Calculated properties

When FeGeAsO (space group Pmc2_1) is calculated with r2SCAN, the calculated VBM–CBM gap is 0.00 eV.
We ran HSE06 on CdTiO3 (space group Pna21) and found that its calculated VBM–CBM gap is 3.98 eV. In experiments on CdTiO3 (Pnma), the band gap is 2.8 eV (powder, diffuse reflectance).
We ran HSE06 on MgCuP (space group P4/nmm) and found that its calculated VBM–CBM gap is 0.67 eV.
We ran HSE06 on Y2ZrS5 (space group Cmcm) and found that its calculated VBM–CBM gap is 2.56 eV.
We ran r2SCAN on Y2MgNi4Ga3 (space group P-4m2) and found that its calculated VBM–CBM gap is 0.00 eV.
We ran HSE06 on Ca2MgMn2O8·2H2O (space group P-1) and found that its calculated VBM–CBM gap is 3.64 eV.
We ran HSE06 on Ag3MnPd3O8 (space group C2/m) and found that its calculated VBM–CBM gap is 1.23 eV.
When C22H20B2F8N4 (space group P-1) is calculated with HSE06, the calculated VBM–CBM gap is 3.50 eV.
We ran HSE06 on Na5At4Cl (space group I4/mmm) and found that its calculated VBM–CBM gap is 3.55 eV.
When LiHfO(PO4) (space group C2/c) is calculated with HSE06, the calculated VBM–CBM gap is 6.78 eV.
We ran HSE06 on Fr2KNiF6 (space group I4/mmm) and found that its calculated VBM–CBM gap is 3.10 eV.
When C28H24O4 (space group P-1) is calculated with HSE06, the calculated VBM–CBM gap is 3.08 eV.
When UOBr2 (space group Cm) is calculated with HSE06, the calculated VBM–CBM gap is 2.47 eV.
When cubic sodium magnesium trifluoride is calculated with HSE06, the calculated VBM–CBM gap is 8.35 eV.
When Y4RuGe8 (space group Pmm2) is calculated with r2SCAN, the calculated VBM–CBM gap is 0.00 eV.
We ran r2SCAN+U on La4Mn3TiO12 (space group P-1) and found that its calculated VBM–CBM gap is 0.45 eV.
When Sr11Cd6Sb12 (space group C2/m) is calculated with HSE06, the calculated VBM–CBM gap is 0.78 eV.
When La2NiIrO6 (space group P-1) is calculated with HSE06, the calculated VBM–CBM gap is 1.51 eV.
We ran HSE06 on Sr2NbVO6 (space group C2/m) and found that its calculated VBM–CBM gap is 2.00 eV.
When Ga2Te2S (space group Cc) is calculated with HSE06, the calculated VBM–CBM gap is 1.08 eV.
We ran HSE06 on AgCr(PO4)2 (space group P-1) and found that its calculated VBM–CBM gap is 1.55 eV.
When SrMg2BiSb (space group P3m1) is calculated with HSE06, the calculated VBM–CBM gap is 1.38 eV.
We ran HSE06 on Cu2GeF6 (space group P42/mnm) and found that its calculated VBM–CBM gap is 1.84 eV.
When Rb3Ce2MnS6 (space group C2/m) is calculated with HSE06, the calculated VBM–CBM gap is 0.47 eV.
We ran HSE06 on C10H12O4 (space group P-1) and found that its calculated VBM–CBM gap is 2.50 eV.
When CaCr2S4 (space group Imma) is calculated with r2SCAN, the calculated VBM–CBM gap is 1.12 eV.
When RbK2TlBr4 (space group P2/m) is calculated with HSE06, the calculated VBM–CBM gap is 4.65 eV.
We ran r2SCAN+rVV10 on C6H7ClCoN2O3 (space group P2_1/c) and found that its calculated VBM–CBM gap is 1.51 eV.
When Cu3SbTe4 (space group I-42m) is calculated with HSE06, the calculated VBM–CBM gap is 0.00 eV.
We ran HSE06 on CaAlPaO5 (space group C2/c) and found that its calculated VBM–CBM gap is 5.45 eV.
When Ba2Ca2SbAsO (space group I4mm) is calculated with HSE06, the calculated VBM–CBM gap is 0.98 eV.
We ran HSE06 on RbBa2Ni2F11 (space group I4/mmm) and found that its calculated VBM–CBM gap is 3.23 eV.